{"formula": "hexagonal Sc3In", "xc": "optB86b-vdW", "spin moment of Sc [μB]": 0.33, "lab value": "ordered moment 0.045 μB (for Sc, zero-field magnetization extrapolated to T = 0)"}
{"formula": "Sc2Co", "sg": "I4/mcm", "xc": "r2SCANh", "spin moment of Sc [μB]": 0.00, "spin moment of Co [μB]": 1.46}
{"formula": "Sc2Al", "sg": "P63/mmc", "xc": "HSE06", "spin moment of Sc [μB]": 0.20}
{"formula": "C14 ScFe2", "xc": "PBE", "spin moment of Sc [μB]": 0.38, "spin moment of Fe [μB]": 1.70}
{"formula": "cubic Laves phase ScNi2", "xc": "B3LYP", "spin moment of Sc [μB]": 0.00, "spin moment of Ni [μB]": 0.00}